Computed values

When ScTiNi (space group P-62m) is calculated with r2SCAN+rVV10, the V/N is 16.6 A^3/atom. We ran r2SCAN meta-GGA on Pt5ZnP (space group P4/mmm) (5 GPa) and found that its volume strain εV is -2.005 %. We ran OFR2 on NbMoRu2Co2 (space group Cm) (ε_biax = -1.5% in the (001) plane) and found that its electronic DOS in a window of about ±0.4 eV centered on the Fermi energy is 1.052 states/eV per atom. We ran PET-OMat-S (machine-learned potential) on Hf2ZrCrN4 (space group Pmmm) and found that its B0 is 253 GPa. When BaNiGa2 (space group Cmcm) (shear strain of +1.12% between the [001] and [010] directions) is calculated with r2SCAN+SOC, the electronic DOS in a window of about ±0.2 eV centered on the Fermi energy is 0.564 states/eV per atom. We ran DFT (PBEsol) on Ag2AlGaSe4 (space group I-4) and found that its V/N is 24.2 A^3/atom. When RhPt3Cu2Al3 (space group Pmm2) is calculated with vdW-DF, the electronic DOS in a window of about ±0.2 eV centered on the Fermi energy is 0.432 states/eV per atom. We ran r2SCAN meta-GGA on Ta2Nb2Ru5Co (space group C2/m) and found that its V/N is 15.0 A^3/atom. We ran r2SCAN meta-GGA on Al2InGa5As7Sb (space group Pm) and found that its formation energy is -0.41 eV/atom. When MgCu2Zn6 (space group C2/m) (keeping the MgAu2Zn6 lattice) is calculated with HSE06 hybrid DFT, the calculated band-gap energy is 0.00 eV. In experiments on unstrained CrPt (CuAu (L1_0) type, P4/mmm), the ordered moment is 2.24 μB (for Cr, 298 K, neutron diffraction). We ran DFT (PBEsol) on CrPt (space group P4/mmm) (-3% axial strain along [001] at fixed cross-section) and found that its electronic DOS in a window of about ±0.4 eV centered on the Fermi energy is 0.957 states/eV per atom, its largest single-site spin moment (m_max) is 1.703 Bohr magnetons and its uniaxial tensile stress (negative in compression) is -14.16 GPa. When RuNi5 (space group Amm2) (ε_biax = +1.2% in the (010) plane) is calculated with DFT (PBEsol), the longest Ni bond length in the first coordination shell is 2.581 angstrom and the (010) out-of-plane strain is -0.980 %. When BaCu2O2 (space group I4_1/amd) (ε_biax = +3% in the (001) plane) is calculated with optB86b-vdW, the calculated band-gap energy is 1.20 eV. When URh2Si2 (I4/mmm) is measured, the ordered moment is 1.96 μB (powder, for U, 4.2 K, neutron diffraction). We ran r2SCAN meta-GGA on URh2Si2 (space group I4/mmm) and found that its electronic DOS in a window of about ±0.4 eV centered on the Fermi energy is 0.574 states/eV per atom and its largest single-site spin moment (m_max) is 2.312 Bohr magnetons. When SrCu2O2 (space group I4_1/amd) (+3% (100) biaxial strain, out-of-plane dimension fixed) is calculated with DFT (PBEsol), the mh* (harmonic average over directions) is 0.745 mₑ and the strain energy is 14.94 meV/atom. When unstrained ZnS (sphalerite, F-43m) is measured, the band gap is 3.6 eV (at Γ). We ran r2SCAN meta-GGA on 10H-ZnS (space group P6_3mc) (shear strain of +0.75% between the [11-20] and [1-100] directions) and found that its calculated Eg^dir is 2.715 eV. When InAlB2N4 (space group I-42m) is calculated with HSE06 hybrid DFT, the C33 is 481.2 GPa, the C44 is 168.2 GPa, the Poisson's ratio (Voigt–Reuss–Hill average) is 0.249, the empirically estimated Vickers hardness is 22.96 GPa, the speed of sound (longitudinal, polycrystalline) is 9.449 km/s and the aggregate shear-wave velocity VS is 5.460 km/s. We ran r2SCAN meta-GGA on PdCu4Ag (space group F-43m) and found that its cell length a is 6.802 angstrom, its mass per unit volume is 9.888 g/cm^3 and its mean nearest-neighbour distance is 2.542 angstrom. We ran WC on Sc2TiO (space group P6_3/mmc) and found that its electronic DOS in a window of about ±0.2 eV centered on the Fermi energy is 0.892 states/eV per atom. We ran r2SCAN meta-GGA on SrCo2O3 (space group Cmmm) (remark: doubtful) and found that its electronic DOS in a window of about ±0.2 eV centered on the Fermi energy is 0.426 states/eV per atom, its spin polarisation of the electronic states near the Fermi level is -45.51 % and its largest single-site spin moment (m_max) is 1.293 Bohr magnetons. We ran r2SCAN meta-GGA on UCu5 (space group F-43m) and found that its lowest optical-branch frequency at the BZ center (negative for an imaginary mode) is 102.5 1/cm. We ran SevenNet-0 (machine-learned potential) on Ti2VPd12 (space group I4/m) and found that its formation energy is -0.46 eV/atom. Experimentally, TiNiSi (Pnma) has a volume of 13.19 Å³/atom (diffraction). We ran CHGNet 0.3.0 (machine-learned potential) on orthorhombic TiNiSi (space group Pnma) and found that its V/N is 13.3 A^3/atom. We ran WC on Nb4GaS8 (space group F-43m) (at 4 GPa) and found that its electronic DOS in a window of about ±0.4 eV centered on the Fermi energy is 0.485 states/eV per atom.